{"compound": "LiBiO3 (lithium bismuthate)", "space_group": "#52", "method": "hybrid DFT (HSE06)", "calculated minimum vertical gap between the valence and conduction bands [eV]": 2.28, "experimental value": "LiBiO3 (Pccn): optical gap = 1.7 eV (diffuse reflectance)"}
{"compound": "Ag2PdCl6", "space_group": "P-31m", "system": "gap: own, wavelength: 1100, thickness: 500", "method": "r2SCAN with independent particles and r2SCAN's gap", "independent-particle electronic dielectric constant": 16.80}
{"compound": "CdZnPN3", "space_group": "#4", "method": "HSEsol", "volume [Å³ per atom]": 11.2}
{"compound": "CeIrAl4Si2", "space_group": "#123", "method": "DFT-PBE", "maximum local moment m_max [Bohr magnetons]": 0.59, "magnetisation μ0M [T]": 0.00, "spin polarization ratio at the Fermi energy (absolute value) [%]": 0.0, "energy of the lowest non-ferromagnetic order relative to the ferromagnetic state [meV per magnetic atom]": -7, "experimental value": "ordered moment = 1.41 μB (tetragonal KCu4S3 type, for Ce, 3.2 K, neutron powder diffraction)"}